Q: What does r²SCAN give for TiW (Cmmm) (+1% biaxial strain in the (010) plane)?
A: The volume is 16 Å³ per atom.

Task: estimate the LDA result for Co2K3Cl7 (I4/mmm).
Answer: magnetization M 0.4 μ_B/atom

Task: estimate the LDA result for Zn2CdTe3 (P3m1) (-2% uniaxial strain along [1-100]).
Answer: effective mass of electrons 0.08 m_0

Q: What does r²SCAN+D3(BJ) give for Sn3ZrS4Se4 (P-3m1)?
A: The volume is 25 Å³ per atom.

Q: What does GGA-PBEsol give for Ca3Ga (Fm-3m) (at 2 GPa)?
A: The volume is 27 Å³ per atom.

Task: estimate the GGA-PBE result for TiPbBa2O6 (P4/mmm) (at 8 GPa).
Answer: effective mass of electrons 0.31 m_0

Q: What does GGA-PBE give for Ge3C (R3m)?
A: The calculated band gap E_g is 0.0 eV.

Q: What does GGA-PBE give for ZnLiC12 (P6/mmm)?
A: The density is 1.907 g/cm3, the average distance from each atom to its closest neighbor is 1.700 Å and the lattice parameter a is 4.296 Å.

Task: estimate the PBE0@PBE result for AgLiF2 (R-3m) (-3% uniaxial strain along [1-100], other dimensions held).
Answer: calculated direct gap E_g,dir 5.642 eV

When unstrained Ca2NH (Fd-3m) is measured, the volume is 16.28 Å³/atom (293 K, diffraction).
Task: estimate the PET-OMat-S+D3(BJ) (machine-learned potential) result for calcium nitride hydride (P-3m1) (-3% uniaxial strain along [0001]).
Answer: volume 15 Å³ per atom

Measurements on unstrained ZnO (zinc blende, F-43m) find a band gap of 3.27 eV.
Task: estimate the HSE06@PBE result for ZnO (F-43m) (+1.6% uniaxial strain along [111], other dimensions held).
Answer: calculated direct gap E_g,dir 2.299 eV

Q: What does PET-OMat-S (machine-learned potential) give for AgAuNb2Sc2 (P-1) (P-1 order)?
A: The bulk modulus is 102 GPa.

Q: What does r²SCAN+rVV10 give for K2LiLuCl6 (R-3m)?
A: The effective mass of electrons is 0.61 m_0.

Task: estimate the PET-OMat-S (machine-learned potential) result for Ca2KRbF6 (Fm-3m) (+2% uniaxial strain along [001]).
Answer: volume 18 Å³ per atom

Measurements on MnF2 (P42/mnm) find a band gap of 9.0 eV (rutile).
Q: What does r²SCAN give for rutile-type manganese(II) fluoride?
A: The calculated band gap E_g is 3.1 eV.

Q: What does LDA give for Al8Te3Se3S2 (Pm)?
A: The formation energy is -0.6 eV per atom.

Task: estimate the revPBE result for α-sodium disulfide (P-62m) (remark: doubtful: it includes the strain energy of another functional's geometry).
Answer: energy per atom referenced to the P63/mmc structure 6.10 meV atom⁻¹

Q: What does GGA-PBEsol give for GdLaAg4Sn4 (P4mm) (+2% biaxial strain in the (110) plane, other dimensions held) (remark: doubtful)?
A: The N(E) within ~0.2 eV of E_F is 0.632 states/eV per atom and the spin polarisation near the Fermi level is -39.30 %.

Q: What does HSE06@PBE give for InGa2P3 (P3m1) (-2.25% biaxial strain in the (0001) plane, other dimensions held)?
A: The calculated direct gap E_g,dir is 1.988 eV.

Q: What does GGA-PBEsol give for NiNaSe2 (C2/c) (-2% biaxial strain in the (001) plane)?
A: The lattice parameter a is 6.735 Å, the lattice constant b is 9.669 Å, the lattice constant c is 5.375 Å, the density is 4.907 g/cm3, the average distance from each atom to its closest neighbor is 2.462 Å and the d_min(Ni–first shell) is 2.275 Å.

Task: estimate the GGA-PBE result for Sn4Mg7Ca (P-43m).
Answer: min. optical phonon freq. at Γ (imag. as negative) 56.08 1/cm

Experiment gives Al (Fm-3m) a bulk modulus of 75 GPa (adiabatic).
Q: What does GGA-PBEsol give for aluminum (Fm-3m)?
A: The bulk modulus is 83 GPa.

Task: estimate the PBE+D3(BJ) result for arsenic triselenide (C2/m) (remark: without LO-TO splitting).
Answer: highest phonon wavenumber at q = 0 (without LO–TO splitting) 241 1/cm

Q: What does r²SCAN give for Hf2CaBaO6 (P4/mmm) (on the lattice of BaSrHf2O6) (remark: doubtful)?
A: The hole eff. mass (directional harmonic avg.) is 1.321 m_0.